At the PET-MAD-S 1.6+D3(BJ) (machine-learned potential) level, rhombohedral KRhO2 (R-3m) shows an average lattice thermal conductivity at 300 K of 39.11 W/m·K, a κph(300 K) perpendicular to the c axis of 50.96 W/m·K, a c-axis lattice thermal conductivity at 300 K of 15.40 W/m·K and a direction-averaged lattice contribution to the thermal conductivity at 300 K with every element isotopically pure of 40.59 W/m·K.

According to PET-OMat-S+D3(BJ) (machine-learned potential), InBiO4 (P2/c) has an average lattice thermal conductivity at 300 K of 10.30 W/m·K and a direction-averaged lattice contribution to the thermal conductivity at 300 K with every element isotopically pure of 10.31 W/m·K.

Experiment gives Ta2O5 (phase not stated) a thermal conductivity of 0.12 W/(m K) (cross-plane, 0.5-2.0 um sputtered film on silicon). At the DFT (PBEsol) level, orthorhombic Ta2O5 (Cmmm) (applied [100]–[010] shear of +5.4%) (remark: doubtful) shows an average lattice thermal conductivity at 300 K of 11.26 W/m·K and a direction-averaged lattice contribution to the thermal conductivity at 300 K with every element isotopically pure of 11.27 W/m·K.

According to PET-OMAD-S (machine-learned potential), rhombohedral RbYS2 (R-3m) (P = 0.5 GPa) has an average lattice thermal conductivity at 300 K of 4.441 W/m·K, a κph(300 K) perpendicular to the c axis of 5.026 W/m·K, a c-axis lattice thermal conductivity at 300 K of 3.271 W/m·K and a direction-averaged lattice contribution to the thermal conductivity at 300 K with every element isotopically pure of 4.483 W/m·K.

According to PET-MAD-S 1.6+D3(BJ) (machine-learned potential), tetragonal GaAlN2 (P-4m2) (P = 5 GPa) has an average lattice thermal conductivity at 300 K of 130.5 W/m·K, a κph(300 K) perpendicular to the c axis of 148.5 W/m·K, a c-axis lattice thermal conductivity at 300 K of 94.43 W/m·K and a direction-averaged lattice contribution to the thermal conductivity at 300 K with every element isotopically pure of 142.4 W/m·K.

According to PET-OMAD-S (machine-learned potential), rhombohedral KBiTe2 (R-3m) has an average lattice thermal conductivity at 300 K of 1.376 W/m·K, a κph(300 K) perpendicular to the c axis of 1.515 W/m·K, a c-axis lattice thermal conductivity at 300 K of 1.098 W/m·K and a direction-averaged lattice contribution to the thermal conductivity at 300 K with every element isotopically pure of 1.383 W/m·K.

At the PET-OMat-S (machine-learned potential) level, orthorhombic B4PAsSb2 (Pmm2) (P = 6 GPa) shows an average lattice thermal conductivity at 300 K of 162.2 W/m·K and a direction-averaged lattice contribution to the thermal conductivity at 300 K with every element isotopically pure of 192.3 W/m·K.

As measured, SrCl2 (Fm-3m) has a thermal conductivity of 2.3 W/(m K) (300 K). At the PET-OMat-S+D3(BJ) (machine-learned potential) level, fluorite-type SrCl2 (Fm-3m) shows an average lattice thermal conductivity at 300 K of 2.746 W/m·K and a direction-averaged lattice contribution to the thermal conductivity at 300 K with every element isotopically pure of 2.765 W/m·K.

According to PET-OMAD-S (machine-learned potential), HfSnO4 (Cmmm) has an average lattice thermal conductivity at 300 K of 26.82 W/m·K and a direction-averaged lattice contribution to the thermal conductivity at 300 K with every element isotopically pure of 27.30 W/m·K.

According to r2SCAN meta-GGA, cubic In4SbP3 (P-43m) has an average lattice thermal conductivity at 300 K of 20.24 W/m·K and a direction-averaged lattice contribution to the thermal conductivity at 300 K with every element isotopically pure of 20.36 W/m·K.

According to PET-OMAD-S (machine-learned potential), trigonal CdZn2S3 (P3m1) (ε_biax = +1.6% in the (11-20) plane) has an average lattice thermal conductivity at 300 K of 11.06 W/m·K, a κph(300 K) perpendicular to the c axis of 11.83 W/m·K, a c-axis lattice thermal conductivity at 300 K of 9.505 W/m·K and a direction-averaged lattice contribution to the thermal conductivity at 300 K with every element isotopically pure of 11.61 W/m·K.

According to PET-OMat-S (machine-learned potential), trigonal MgZnO2 (P-3m1) has an average lattice thermal conductivity at 300 K of 5.272 W/m·K, a κph(300 K) perpendicular to the c axis of 5.830 W/m·K, a c-axis lattice thermal conductivity at 300 K of 4.155 W/m·K and a direction-averaged lattice contribution to the thermal conductivity at 300 K with every element isotopically pure of 5.354 W/m·K.

According to DFT (PBEsol), tetragonal Ga2GeTe (I-42d) (remark: doubtful: two programs disagree under PBEsol) has an average lattice thermal conductivity at 300 K of 9.267 W/m·K, a κph(300 K) perpendicular to the c axis of 9.468 W/m·K, a c-axis lattice thermal conductivity at 300 K of 8.864 W/m·K and a direction-averaged lattice contribution to the thermal conductivity at 300 K with every element isotopically pure of 9.526 W/m·K.

At the r2SCAN meta-GGA level, lithium niobite (LiNbO2) shows an average lattice thermal conductivity at 300 K of 25.06 W/m·K, a κph(300 K) perpendicular to the c axis of 34.55 W/m·K and a direction-averaged lattice contribution to the thermal conductivity at 300 K with every element isotopically pure of 25.55 W/m·K.

According to PET-OMAD-S (machine-learned potential), rhombohedral InGaZnO4 (R3m) has an average lattice thermal conductivity at 300 K of 17.32 W/m·K, a κph(300 K) perpendicular to the c axis of 20.77 W/m·K, a c-axis lattice thermal conductivity at 300 K of 10.43 W/m·K and a direction-averaged lattice contribution to the thermal conductivity at 300 K with every element isotopically pure of 17.76 W/m·K.

According to PET-OMat-S (machine-learned potential), tetragonal GaAl2N3 (I4/mmm) (ε_biax = -2.4% in the (001) plane) has an average lattice thermal conductivity at 300 K of 23.31 W/m·K, a κph(300 K) perpendicular to the c axis of 26.27 W/m·K, a c-axis lattice thermal conductivity at 300 K of 17.39 W/m·K and a direction-averaged lattice contribution to the thermal conductivity at 300 K with every element isotopically pure of 23.50 W/m·K.

As measured, CuAlTe2 (I-42d) at ambient pressure has a thermal conductivity of 5.6 W/(m K) (300 K, less the electrons' part). As measured, CuAlTe2 (chalcopyrite, I-42d) at ambient pressure has a thermal conductivity of 0.032 W/(cm K). At the PET-OMAD-S (machine-learned potential) level, chalcopyrite CuAlTe2 (P = 1.5 GPa) shows an average lattice thermal conductivity at 300 K of 10.00 W/m·K, a κph(300 K) perpendicular to the c axis of 10.22 W/m·K, a c-axis lattice thermal conductivity at 300 K of 9.566 W/m·K and a direction-averaged lattice contribution to the thermal conductivity at 300 K with every element isotopically pure of 10.20 W/m·K.

At the DFT (PBEsol) level, Sc2InAlN4 (R3m) (remark: doubtful) shows an average lattice thermal conductivity at 300 K of 8.555 W/m·K, a κph(300 K) perpendicular to the c axis of 10.19 W/m·K, a c-axis lattice thermal conductivity at 300 K of 5.289 W/m·K and a direction-averaged lattice contribution to the thermal conductivity at 300 K with every element isotopically pure of 8.560 W/m·K.

At the DFT (PBEsol) level, tetragonal Zr2Co2BiSb (P-4m2) ((2+2) SL) shows an average lattice thermal conductivity at 300 K of 13.93 W/m·K, a κph(300 K) perpendicular to the c axis of 15.67 W/m·K, a c-axis lattice thermal conductivity at 300 K of 10.45 W/m·K and a direction-averaged lattice contribution to the thermal conductivity at 300 K with every element isotopically pure of 14.23 W/m·K.

According to DFT (PBEsol), rhombohedral Hg2Zn3S5 (R3m) (remark: doubtful) has an average lattice thermal conductivity at 300 K of 1.520 W/m·K and a c-axis lattice thermal conductivity at 300 K of 0.446 W/m·K.

According to PET-OMat-S (machine-learned potential), InAl2P3 (I-4m2) has an average lattice thermal conductivity at 300 K of 29.89 W/m·K, a κph(300 K) perpendicular to the c axis of 35.26 W/m·K and a direction-averaged lattice contribution to the thermal conductivity at 300 K with every element isotopically pure of 29.95 W/m·K.

At the PET-OMat-S (machine-learned potential) level, trigonal Al2BAs3 (P3m1) (P = 1.5 GPa) shows an average lattice thermal conductivity at 300 K of 30.94 W/m·K, a κph(300 K) perpendicular to the c axis of 33.17 W/m·K, a c-axis lattice thermal conductivity at 300 K of 26.48 W/m·K and a direction-averaged lattice contribution to the thermal conductivity at 300 K with every element isotopically pure of 31.10 W/m·K.

At the PET-OMat-S (machine-learned potential) level, rhombohedral NaYS2 (R3m) shows an average lattice thermal conductivity at 300 K of 3.247 W/m·K, a κph(300 K) perpendicular to the c axis of 4.001 W/m·K, a c-axis lattice thermal conductivity at 300 K of 1.739 W/m·K and a direction-averaged lattice contribution to the thermal conductivity at 300 K with every element isotopically pure of 3.253 W/m·K.

In the lab, unstrained Al2O3 (alumina) shows a thermal conductivity of 36 W/(m K) (ceramic, 300 K). In the lab, unstrained Al2O3 (corundum, R-3c) shows a thermal conductivity of 38.9 W/(m K) (along c, 298 K). In the lab, unstrained Al2O3 (sapphire, R-3c) shows a thermal conductivity of 30.3 W/(m K) (single crystal, in the basal plane). At the PET-MAD-S 1.6 (machine-learned potential) level, rhombohedral Al2O3 (R3m) (ε_biax = -1.5% in the (0001) plane) shows an average lattice thermal conductivity at 300 K of 17.47 W/m·K, a κph(300 K) perpendicular to the c axis of 16.40 W/m·K, a c-axis lattice thermal conductivity at 300 K of 19.63 W/m·K and a direction-averaged lattice contribution to the thermal conductivity at 300 K with every element isotopically pure of 17.49 W/m·K.

As measured, GaAs (F-43m) has a thermal conductivity of 0.46 W/(cm K) (300 K). At the PET-OMAD-S (machine-learned potential) level, GaAs shows an average lattice thermal conductivity at 300 K of 31.77 W/m·K and a direction-averaged lattice contribution to the thermal conductivity at 300 K with every element isotopically pure of 32.32 W/m·K.

At the PET-OMAD-S (machine-learned potential) level, tetragonal MgCd2S3 (I-4m2) (uniaxially strained by +1% along [001]) shows an average lattice thermal conductivity at 300 K of 9.044 W/m·K, a κph(300 K) perpendicular to the c axis of 9.685 W/m·K and a direction-averaged lattice contribution to the thermal conductivity at 300 K with every element isotopically pure of 9.292 W/m·K.

According to r2SCAN meta-GGA, cubic LiTaOsSn (F-43m) has an average lattice thermal conductivity at 300 K of 20.16 W/m·K and a direction-averaged lattice contribution to the thermal conductivity at 300 K with every element isotopically pure of 21.07 W/m·K.

At the PET-MAD-S 1.6 (machine-learned potential) level, rhombohedral MgCN2 (R-3m) (ε_biax = +2% in the (11-20) plane) shows an average lattice thermal conductivity at 300 K of 17.64 W/m·K, a κph(300 K) perpendicular to the c axis of 16.12 W/m·K, a c-axis lattice thermal conductivity at 300 K of 20.68 W/m·K and a direction-averaged lattice contribution to the thermal conductivity at 300 K with every element isotopically pure of 18.21 W/m·K.

According to PET-OMat-S+D3(BJ) (machine-learned potential), antiperovskite Sr3NSb (Pm-3m) has an average lattice thermal conductivity at 300 K of 2.848 W/m·K and a direction-averaged lattice contribution to the thermal conductivity at 300 K with every element isotopically pure of 2.857 W/m·K.

At the PET-OMat-S (machine-learned potential) level, trigonal CdHgS2 (P3m1) (ε_biax = +1.2% in the (0001) plane) shows an average lattice thermal conductivity at 300 K of 2.400 W/m·K, a κph(300 K) perpendicular to the c axis of 2.653 W/m·K, a c-axis lattice thermal conductivity at 300 K of 1.893 W/m·K and a direction-averaged lattice contribution to the thermal conductivity at 300 K with every element isotopically pure of 2.429 W/m·K.

As measured, AlAs (F-43m) has a thermal conductivity of 80 W/(m K) (300 K). According to r2SCAN meta-GGA, AlAs has an average lattice thermal conductivity at 300 K of 105.8 W/m·K and a direction-averaged lattice contribution to the thermal conductivity at 300 K with every element isotopically pure of 105.8 W/m·K.

Experiment gives Ga0.5In0.5Sb (alloy, F-43m) a thermal conductivity of 0.053 W/(cm K), or 5.3 W/(m K) (polycrystal, 300 K). According to PET-MAD-S 1.6 (machine-learned potential), orthorhombic InGaSb2 (Pmn21) has an average lattice thermal conductivity at 300 K of 11.06 W/m·K and a direction-averaged lattice contribution to the thermal conductivity at 300 K with every element isotopically pure of 11.15 W/m·K.